First-principles data

When Cu₂SiO₄ (I-42d) (ε_biax = +1.6% in the (001) plane, all other strains zero) is calculated with WC, the density of electronic states g(E) within roughly 0.4 eV on either side of the Fermi level is 0.896 states/eV per atom, the spin polarization P close to the Fermi level is -21.14 % and the maximum local spin moment is 0.290 Bohr magnetons.
We ran MS0 on HgTe (P4₂/mnm) and found that its cell volume per atom is 36 Å³/atom. When HgTe (F-43m) is measured, the volume is 33.85 Å³/atom (diffraction).
We ran BEEF-vdW on KHCl₂ (R-3m) and found that its cell volume per atom is 32 Å³/atom.
We ran MACE-MPA-0 (machine-learned potential) on GaZn₂AuBa (Imm2) and found that its bulk modulus K is 41 GPa.
We ran PET-OMat-S (machine-learned potential) on Ga₃SeP₂ (Immm) and found that its lowest optical-branch frequency at the BZ center (negative for an imaginary mode) is -30.89 cm⁻¹.
When Al2Ga2N3As (P3m1) is calculated with HSE06, the density of electronic states g(E) within roughly 0.2 eV on either side of the Fermi level is 0.062 states/eV per atom.
When BiLa₆S₁₂ (R-3) is calculated with HISS (remark: doubtful), the density of electronic states g(E) within roughly 0.4 eV on either side of the Fermi level is 0.103 states/eV per atom.
When In₄NPAs₂ (Amm2) is calculated with PBEsol, the formation energy per atom is 0.0 eV per atom.
We ran r2SCAN+D3(BJ) on tetradymite (Te₂Bi₂S) (remark: without LO-TO splitting) and found that its highest phonon wavenumber at q = 0 (without LO–TO splitting) is 204 cm⁻¹.
When Lu₂LiO₃H (Immm) is calculated with r2SCAN (remark: without LO-TO splitting), the highest phonon wavenumber at q = 0 (without LO–TO splitting) is 1746 cm⁻¹.
When NbYO₄ (I4₁/amd) is calculated with rev-vdW-DF2, the theoretical Eg is 4.1 eV. Experimentally, NbYO4 (monoclinic fergusonite, C2/c) has a band gap of 4.55 eV (powder, UV-vis diffuse reflectance).
We ran r2SCAN+D4 on Zn₂CdO₃ (P6₃mc) and found that its theoretical direct band gap is 0.545 eV.
When Ag2SeI4 (I4/m) is calculated with PBEsol, the formation energy per atom is -0.3 eV per atom.
We ran PBEsol on CuYBaS₃ (Cmcm) (+1.12% [001]/[010] shear strain) and found that its strain energy is 0.095 meV/atom and its tangential stress is 0.125 GPa.
We ran PET-OMat-S (machine-learned potential) on PdVS₂ (R-3m) and found that its cell volume per atom is 16 Å³/atom.
When tetragonal MoGe₂ is calculated with LDA, the density of electronic states g(E) within roughly 0.2 eV on either side of the Fermi level is 0.235 states/eV per atom and the ⟨vF⟩ is 3.990 10⁵ m/s.
We ran r2SCAN on AlAs (P4₂/mnm) (ε_[110] = -3.6%, uniaxial) and found that its strain energy is 7.315 meV/atom and its axial stress under uniaxial loading (tensile positive) is -2.639 GPa.
When In₂PAs (P3m1) (under biaxial strain of +1.2% in the (0001) plane) is calculated with PBEsol, the strain energy is 3.013 meV/atom and the half-trace of the in-plane stress tensor (compression negative) is 1.470 GPa.
We ran HSE12s on ZrHf₃CN₃ (Pm-3m) and found that its density of electronic states g(E) within roughly 0.2 eV on either side of the Fermi level is 0.213 states/eV per atom.
When W₂VTa₃C₃ (P3m1) is calculated with HSE06, the cell volume per atom is 13 Å³/atom.
When InN (F-43m) (under biaxial strain of -0.8% in the (001) plane) is calculated with SCAN0, the theoretical direct band gap is 1.422 eV. In the lab, unstrained InN (zincblende, F-43m) shows a band gap of 0.61 eV (direct).
When ZnAgCaSi₂ (I-4m2) is calculated with PBEsol+SOC (remark: doubtful: it includes the strain energy of another functional's geometry), the formation energy per atom is -0.4 eV per atom.
When Li₂KP (Fm-3m) is calculated with MN15, the theoretical Eg is 4.2 eV.
When ZnO (F-43m) is calculated with HISS, the cell volume per atom is 12 Å³/atom. Measurements on ZnO (P63mc) find a volume of 11.90 Å³/atom (293 K, diffraction).
When MoCo (Pm-3m) is calculated with HLE17 (remark: not the ground state), the magnetic moment per atom is 1.4 μ_B/atom.
We ran PBEsol on SnCdPb₃S₅ (R3m) and found that its lowest optical-branch frequency at the BZ center (negative for an imaginary mode) is 35.91 cm⁻¹.
When greenockite (CdS) (ε_[0001] = +1%, uniaxial) is calculated with WC, the theoretical direct band gap is 0.974 eV. In experiments on unstrained CdS (P63mc), the band gap is 2.4 eV (bulk).
We ran PET-MAD-S 1.6 (machine-learned potential) on IrBaAgH₆ (F-43m) and found that its cell volume per atom is 12 Å³/atom.
When 3R-NbS₂ is calculated with r2SCAN+D3(BJ), the density of electronic states g(E) within roughly 0.4 eV on either side of the Fermi level is 0.701 states/eV per atom and the maximum phonon frequency at Γ (simulation cell) is 392.7 cm⁻¹.
We ran r2SCAN on Cu3Au-type InNi₃ (ε_[001] = +2.4%, uniaxial) and found that its lowest optical-branch frequency at the BZ center (negative for an imaginary mode) is 128.9 cm⁻¹.
When TaW2CN2 (Amm2) is calculated with PBEsol, the formation energy per atom is -0.6 eV per atom.
When Ba₅P₄ (Cmce) is calculated with r2SCAN, the cell volume per atom is 33 Å³/atom. Experiment gives Ba5P4 (Pnma) a volume of 32.10 Å³/atom (diffraction).